Calculated properties

Crystal & Symmetry & experiment & Method & Result \\
\hline
PbPd2O4 & I41/a & - & DFT (PBE) & magnetic moment per atom 0.0 μ_B/atom \\
LuSr$_2$SbO$_6$ & P2$_1$/c & - & DFT (r2SCAN) & ε$_{elec}$ from r2SCAN 3.77 \\
K2Sc2SnS6 & P-31m & - & DFT (PBE) & calculated smallest direct gap 1.49 eV \\
ZrBeSi (zirconium beryllium silicide) & I4$_1$md & - & DFT (r2SCAN) & B$_0$ 144 GPa \\
arsenic & R-3m & As (Cmce): band gap = 0.29 eV (quoted from a scanning tunnelling study) & DFT (r2SCAN) & calculated E$_g$ 0.6 eV \\
ZnMn$_2$O$_3$ (zinc manganese oxide) & P-3m1 & - & DFT (r2SCAN) & largest atomic magnetic moment 4.17 Bohr magnetons; μ_0M_s 0.00 T; lowest energy among non-FM spin configurations, referenced to FM -86 meV per magnetic atom \\
L21 AlMnNi$_2$ & - & AlMnNi2 (alloy, Pm-3m): formation enthalpy = -128 kJ/mol (high-temperature direct reaction calorimetry) & DFT (r2SCAN) & formation energy from the elements -0.5 eV atom⁻¹ \\
FeCrF$_6$ (iron chromium fluoride) & R-3 & - & DFT (r2SCAN) & D$_{calc}$ 3.83 g/cm^3; crystal binding energy relative to isolated atoms 4.54 eV atom⁻¹ \\